compound  space group  case  theory  volume [Å³ per atom]  experiment
rock-salt lithium chloride  Fm-3m, no. 225  -  PET-OMat-S (machine-learned potential)  17.0  volume = 17.00 Å³/atom (diffraction)
half-Heusler yttrium platinum antimonide  -  +2% biaxial strain in the (001) plane  PET-OMat-S (machine-learned potential)  24.7  unstrained YPtSb (F-43m): volume = 23.05 Å³/atom (diffraction)
B<sub>2</sub>CGePb  Ima2, no. 46  at 9 GPa  vdW-DF-cx  14.4  -
Cd2HgZnS4  P3m1  -  DFT-PBE  24.7  -
Ca3Zn2CdS3Se3  P31m  -  PET-OMAD-S (machine-learned potential)  27.2  -
WMo2VTe8  Pm  -  PBE+D3(BJ)  23.7  -
LaSO  Cmce  -  MACE-MPA-0 (machine-learned potential)  19.6  volume = 19.43 Å³/atom (diffraction)
Ge<sub>2</sub>HfO<sub>8</sub>Zr  Cm, no. 8  -  r2SCAN+D3(BJ)-ATM  12.6  -
S<sub>2</sub>Se<sub>4</sub>Sn<sub>3</sub>  P3m1, no. 156  -0.75% uniaxial strain along [1-100]  PBE+D3(BJ)  24.5  -
CsRbFCl  P4mm  +1.5% uniaxial strain along [110]  vdW-DF-cx  33.9  -
SSe<sub>7</sub>W<sub>4</sub>  Cm, no. 8  -2% biaxial strain in the (001) plane  PBE+D3(BJ)  18.9  -
CdHgS<sub>2</sub>  R3m, no. 160  -  MACE-MPA-0+D3(BJ) (machine-learned potential)  25.7  -